DFT results

Crystal & Symmetry & Case & Method & Remark & Result & experimental value \\
\hline
Mn2P2S3Se3 & Cm, #8 & -1.5% biaxial strain in (001), no Poisson relaxation & rev-vdW-DF2 & - & largest spin moment on one atom 4.114 μB; energy relative to the unstrained cell 4.022 meV/atom; mean in-plane stress, positive in tension -1.939 GPa & unstrained MnPS1.5Se1.5 (alloy, layered rhombohedral, MnPSe3 type, R-3): ordered moment = 4.37 μB (for Mn, 15 K, neutron magnetic PDF) \\
Sn3GeS8 & - & nanosheet, ε = +3% along the shortest lattice translation, zero transverse strain & HSE06 & - & calculated smallest direct gap 2.079 eV & - \\
Fe2CoNi & Pmmm & -0.5% uniaxial strain along [010] & PBEsol & - & density of states within about 0.2 eV of the Fermi level 1.095 states/eV per atom; mean Fermi velocity 2.797 10⁵ m/s; spin polarisation near the Fermi level -39.65 %; largest spin moment on one atom 2.504 μB & - \\
MgCu2TiO4 & P-6m2 & - & rigid-ion Morse (force field) & without LO-TO splitting & highest zone-center phonon 844 cm-1 & - \\
Au7Cu3 & C2, #5 & - & SevenNet-l3i5 (machine-learned potential) & without LO-TO splitting & highest zone-center phonon 178 cm-1 & - \\
In3P2As & P3m1, #156 & - & r2SCAN & - & lattice constant a 4.223 Å; lattice constant c 10.35 Å; density 5.003 g/cm³; mean distance to the nearest neighbour 2.570 Å; shortest distance from In to its first shell of neighbours 2.557 Å; longest distance from In to its first shell of neighbours 2.639 Å & - \\
WO3 & P4/nmm, #129 & (110) in-plane biaxial strain of -4.5% & PBE & - & lattice constant a 5.266 Å; lattice constant c 3.805 Å; density 7.308 g/cm³; mean distance to the nearest neighbour 1.820 Å; longest distance from O to its first shell of neighbours 1.926 Å; strain normal to the (110) plane 0.703 % & unstrained WO3 (P4/nmm): a = 5.303, c = 3.935 Å (diffraction); unstrained WO3 (monoclinic, P21/c): density = 7.2 g/cm³ \\
Ta2MoOs & Fm-3m, #225 & (001) in-plane biaxial strain of +3% & TPSS & - & density of states within about 0.2 eV of the Fermi level 0.288 states/eV per atom; mean Fermi velocity 4.672 10⁵ m/s & - \\
SrHfP2 & R-3m, #166 & - & PBEsol & - & elastic constant C13 56.54 GPa; elastic constant C33 149.6 GPa; elastic constant C44 71.05 GPa & - \\
CaSrZr2O6 & P4/mmm, #123 & under 10 GPa & PBEsol & - & lattice constant a 4.044 Å; lattice constant c 8.087 Å; density 5.100 g/cm³; mean distance to the nearest neighbour 2.184 Å; shortest distance from O to its first shell of neighbours 2.006 Å; longest distance from O to its first shell of neighbours 2.037 Å & - \\
Sn3SeTe2 & C2/m, #12 & +0.8% strain applied along the [010] axis & PBEsol & - & calculated band gap 0.00 eV & - \\
Re2Te3S & - & nanosheet & PBEsol & - & mean distance to the nearest neighbour 2.521 Å; height between the outermost atoms 3.724 Å; lattice constant a 3.231 Å; lattice constant b 6.144 Å; mean distance from the Re site to its 6 nearest neighbours 2.639 Å & - \\
Co6HfZr2Si6 & C2/m, #12 & (001) in-plane biaxial strain of -1.6% & r2SCAN & - & longest distance from Zr to its first shell of neighbours 3.052 Å; strain normal to the (001) plane 1.013 % & - \\
Co2NiPtGe2Si2 & Pmm2 & - & r²SCAN+rVV10 & doubtful & density of states within about 0.4 eV of the Fermi level 0.352 states/eV per atom; spin polarisation near the Fermi level -48.21 % & - \\
NiZnSn2 & P-3m1, #164 & under 5 GPa & PET-OMat-S (machine-learned potential) & without LO-TO splitting & highest zone-center phonon 254 cm-1 & - \\
Cd4SeTe3 & Cc, #9 & - & PBEsol & - & formation energy -0.41 eV/atom & - \\
InN & - & - & r²SCAN+D3(BJ) & - & bulk modulus 143 GPa & bulk modulus = 125.5 GPa (wurtzite, fitted with unusually high pressure derivative 12.7, angle-dispersive X-ray diffraction) \\
RuNiSi2 & P4/mmm & at 3 GPa & PBEsol & - & calculated band gap 0.00 eV & - \\
FeNi2 & Cmcm & - & EAM (force field) & - & volume 10.5 Å³/atom & - \\
KScZr2O6 & I-42m, #121 & - & PBEsol & - & hole mass (harmonic mean over directions) 1.242 m_e & - \\
rhombohedral perovskite BiAlO3 & - & +1.2% strain applied along the [0001] axis & PW91 & - & hole mass (harmonic mean over directions) 1.827 m_e & - \\
LaPd3N2I2 & Cc, #9 & - & BLYP & - & volume 26.5 Å³/atom & - \\
Pd3Co3GeSi2 & P-6, #174 & - & PBE & - & magnetic moment 0.24 μB/atom & - \\
Al4P3As & P-4m2, #115 & - & PBE & - & calculated band gap 1.41 eV & - \\